Al3NPAs (space group P3m1) | MACE-MPA-0 (machine-learned potential) | volume 17.7 Å³ per atom
Sn3S5Se (space group P31m) | rVV10 | mean electron effective mass 0.36 electron masses
A7 Sb, ε_biax = -3% in the (10-10) plane | GGA-PBEsol | volume 28.8 Å³ per atom [measured: unstrained Sb (R-3m): volume = 29.96 Å³/atom (4 K, diffraction)]
cubic BaLaAl2O6 (space group Fm-3m) | GGA-PBEsol | bulk modulus 176 GPa
LaRuSi3 (space group I4mm) | mBEEF | formation energy -0.66 eV per atom
trigonal Pb3Sn3S4Se2 (space group P3m1), uniaxial strain ε = +1% along [0001] | N12 | energy relative to the unstrained cell 0.096 meV/atom | uniaxial stress, positive in tension 0.328 GPa
RhZr (space group Pm-3m) | HSE | density of states within about 0.2 eV of the Fermi level 0.745 states/eV per atom | mean Fermi velocity 6.564 10⁵ m/s
tetragonal BaScIn2 (space group P4/mmm) | OFR2 | density of states within about 0.2 eV of the Fermi level 0.766 states/eV per atom | mean Fermi velocity 3.989 10⁵ m/s
rhombohedral LiCdP (space group R-3m) | r²SCAN (remark: doubtful: two programs disagree under PBEsol) | hole mass (harmonic mean over directions) 0.264 m_e
tetragonal TiAgZnGa (space group P4mm) | GAM | volume 16.4 Å³ per atom
orthorhombic Au3Si (space group Pmmm) | LDA (remark: doubtful: it includes the strain energy of another functional's geometry) | formation energy 0.06 eV per atom
alpha-N (space group Pa-3), at 3 GPa | PBEsol+D3(BJ) | volume 15.2 Å³ per atom
rhombohedral Zr3S2Se4 (space group R3), uniaxial strain ε = -1% along [0001] | rVV10 (remark: without LO-TO splitting) | highest zone-center phonon frequency 289 cm⁻¹
tetragonal NaRb2TeF (space group P4/mmm) | PBEsol+D3(BJ) | formation energy -1.66 eV per atom
HfNb2Si6 (space group C222) | MS1 | theoretical band gap 0.00 eV
RhCo4 (space group I4/m) | HSE | volume 12.1 Å³ per atom
BiSbAlS4Br (space group Cm), -0.8% biaxial strain in the (001) plane | MACE-MPA-0+D3(BJ) (machine-learned potential) | energy relative to the unstrained cell 0.798 meV/atom | mean in-plane stress, positive in tension -0.685 GPa
orthorhombic AuPt3 (space group Pmmm) | PBEsol+SOC | density of states within about 0.2 eV of the Fermi level 1.193 states/eV per atom | mean Fermi velocity 3.054 10⁵ m/s
MgCdZn4S6 (space group Pmm2) | r²SCAN | formation energy -1.07 eV per atom
CdTe, uniaxial strain ε = +3% along [110] | GGA-PBEsol | energy relative to the unstrained cell 3.685 meV/atom | uniaxial stress, positive in tension 1.151 GPa
monoclinic YAgSe2 (space group C2/m) | WC (remark: doubtful: it includes the strain energy of another functional's geometry) | formation energy -1.20 eV per atom
PtNO2F6 (space group Cmmm), at 1.5 GPa | GGA-PBEsol | net magnetic moment 0.10 μB per atom
wolframite-type GaNbO4 | LDA | mean electron effective mass 0.99 electron masses
hexagonal YZrSnC (space group P63mc) | GGA-PBEsol | formation energy -0.77 eV per atom
orthorhombic WRuAl2 (space group Ama2), at the lattice parameters of WRuIr2 | GGA-PBEsol (remark: doubtful) | density of states within about 0.2 eV of the Fermi level 0.581 states/eV per atom
orthorhombic Mg3Hf2ZrNi6 (space group Immm) | HISS | density of states within about 0.4 eV of the Fermi level 0.494 states/eV per atom | energy of mixing from MgZrNi2 and MgHfNi2 in the Fm-3m structure 0.425 meV/atom
CuAl2-type In2Cu (space group I4/mcm) | rMS-RPBEl | volume 19.6 Å³ per atom
tetragonal YLuO2H2 (space group P-4m2) | r²SCAN | density 6.997 g/cm³ | mean distance to the nearest neighbour 2.250 Å | lattice constant a 3.683 Å | lattice constant c 10.43 Å | mean distance from the Lu site to its 8 nearest neighbours 2.241 Å
BaSrLa2Au8 (space group Immm) | HSE | density of states within about 0.4 eV of the Fermi level 0.480 states/eV per atom
rhombohedral PbGe3 (space group R-3m) | GGA-PBEsol | lowest optical phonon at the zone centre (negative if imaginary) 24.62 cm⁻¹
bismite (Bi2O3) | GGA-PBEsol | theoretical band gap 2.17 eV [measured: band gap = 2.8 eV (approximate)]
orthorhombic GeS2 (space group Pnnm) | mBJ | theoretical band gap 0.62 eV [measured: GeS2 (amorphous): optical gap = 3.07 eV (298 K, Tauc gap)]